Calculated properties

rhombohedral CsLaS2 (space group R-3m, No. 166), (0001)-plane biaxial strain: +2%
functional: PET-OMAD-S (machine-learned potential)
remark: without LO-TO splitting
top optical phonon: 207 cm⁻¹

orthorhombic NaLaTi2O6 (space group Imm2, No. 44)
functional: LAK
remark: doubtful: it includes the strain energy of another functional's geometry
energy of formation: -3.40 eV per atom

rhombohedral Li2VBiO6 (space group R3, No. 146)
functional: PBEsol
volume: 11.0 Å³ per atom

Ti (space group Fm-3m), +3% biaxial strain in the (110) plane
functional: PET-OMat-S (machine-learned potential)
volume: 17.8 Å³ per atom
observed: unstrained Ti (P63/mmc): volume = 17.66 Å³/atom (diffraction)

PbCdSeTe (space group R3m)
functional: RPBE
volume: 30.8 Å³ per atom

rhombohedral ordered RuGe0.25Si0.75 (space group R3, No. 146), (11-20)-plane biaxial strain: +4.5%
functional: revPBE
computed band gap: 0.00 eV

monoclinic TiVSi4 (space group P2_1/m, No. 11)
functional: PET-MAD-S 1.6 (machine-learned potential)
energy of formation: -0.43 eV per atom

monoclinic Al3Ta3N8 (space group Pm, No. 6)
functional: r2SCAN
computed smallest direct gap: 2.280 eV

MoReS2Se2 (space group P-6m2)
functional: LDA (VWN)
density of states within about 0.2 eV of the Fermi level: 0.384 states/eV per atom

InAl3NAs3 (space group Cm)
functional: HSE06@PBE
computed smallest direct gap: 1.170 eV

orthorhombic LaYHf2O7 (space group Imma, No. 74), +1% biaxial (100) strain at constant perpendicular cell length
functional: PBE0@PBE
computed band gap: 6.24 eV

rhombohedral SnTiC2 (space group R-3m, No. 166), (0001)-plane biaxial strain: -2.4%
functional: PET-OMat-S (machine-learned potential)
volume: 11.6 Å³ per atom

rhombohedral Cs4SnGeCl12 (space group R-3m, No. 166)
functional: PET-OMat-S (machine-learned potential)
elastic constant C44: 4.20 GPa
Poisson's ratio (Hill average): 0.280
longitudinal speed of sound in a polycrystal: 2.190 km/s
transverse speed of sound in a polycrystal: 1.211 km/s
elastic Debye temperature: 124.3 K

monoclinic GaAlO3 (space group P2_1, No. 4)
functional: GW (G₀W₀@PBE)
computed smallest direct gap: 5.985 eV
observed: GaAlO3 (alloy, R-3c): band gap = 6.45 eV (film, XPS energy-loss onset)

orthorhombic Nb3Mo3PtAl (space group Pmm2, No. 25)
functional: PW91
density of states within about 0.2 eV of the Fermi level: 1.125 states/eV per atom

monoclinic ZrSiO4 (space group P2, No. 3)
functional: r2SCAN
density: 2.695 g/cm³
mean distance to the nearest neighbour: 1.709 Å
lattice constant a: 5.741 Å
lattice constant b: 6.204 Å
lattice constant c: 9.520 Å
β of the conventional cell: 92.25 °
observed: ZrSiO4 (zircon, I41/amd): density = 4.68 g/cm³ (298 K, approximate)